BiAgO2 (R-3m) by HSEsol -> calculated lowest direct bandgap 3.058 eV
wurtzite SiGe, +1.2% isotropic strain within the (0001) plane by GW (G0W0@PBE) -> calculated lowest direct bandgap 0.676 eV
magnesium metastannate (MgSnO₃) (No. 155) by RPBE -> calculated lowest direct bandgap 2.450 eV
Pb₂SSe (No. 25) by LDA (remark: doubtful: the gap is so narrow that the bands may be crossed or inverted) -> calculated lowest direct bandgap 0.090 eV [measured: PbS0.5Se0.5 (alloy, Fm-3m): band gap 0.33 eV (300 K)]